DFT results

Crystal  Symmetry  Method  Mean atomic volume [Å3/atom]  measured
Na2CaPbCl6  R3  r²SCAN+rVV10  26.8  -
Ba6La2Al4O15  P2/c  DFT-r2SCAN  16.6  -
PdCu5Al2  Pbam  DFT-r2SCAN  12.5  -
LaMnSb3  Pbcm  r²SCAN+rVV10  26.0  -
V2RhIr9  P4/mmm  DFT-r2SCAN  13.9  -
Sr2NiCuSb2  P-6m2  r²SCAN+rVV10  25.4  -
Ta2V4Zn3N3  C2/c  DFT-r2SCAN  11.8  -
Zr2NiSi3  Fmmm  DFT-r2SCAN  15.8  -
C5H8Cl3GaN2  C2/c  r²SCAN+rVV10  12.5  volume = 12.89 Å³/atom (100 K, diffraction)
Sr3IrN3  P63/m  DFT-r2SCAN  19.4  -
TaW8Mo3  C2/m  DFT-r2SCAN  16.0  -
Rb5CdF8  I-4  DFT-r2SCAN  18.2  -
Cs3PdH5  P4/mbm  DFT-r2SCAN  23.2  -
Ti3C2  Fddd  DFT-r2SCAN  12.1  -
CsThS2F  P2_1/m  r²SCAN+rVV10  30.9  -
Ti3Nb3Sn2  Pmm2  DFT-r2SCAN  18.4  -
Y2MnNi2  Immm  DFT-r2SCAN  18.9  -
Rb4BaPu3O12  R-3  r²SCAN+U  17.2  -
RhGeTe  P2_1  DFT-r2SCAN  20.1  -
YAuSnTe3  Pnma  r²SCAN+rVV10  29.5  -
Cs2CoPd2Se4  Fmmm  r²SCAN+rVV10  27.9  -
CaPt4Sn2  P4_2/mnm  DFT-r2SCAN  19.4  -
Hf2IrN2  I4/mmm  DFT-r2SCAN  12.3  -
LiSrTa2O6(OH)  Ama2  DFT-r2SCAN  12.0  -
Na3AlTe3  P21/c  r²SCAN+rVV10  30.6  volume = 31.50 Å³/atom (diffraction)
CsHgAlF6  Imma  DFT-r2SCAN  16.0  -
Ra4YMn3O12  R-3m  r²SCAN+U  14.4  -
Sc4SiTe3  I4/mmm  DFT-r2SCAN  24.4  -
C13H10N2O2  P-1  r²SCAN+rVV10  9.7  -
HfNi5P2  Immm  DFT-r2SCAN  12.0  -
CaPdGa2  Cmcm  DFT-r2SCAN  19.0  -
Li4CoMnO6  C2  r²SCAN+U  8.1  -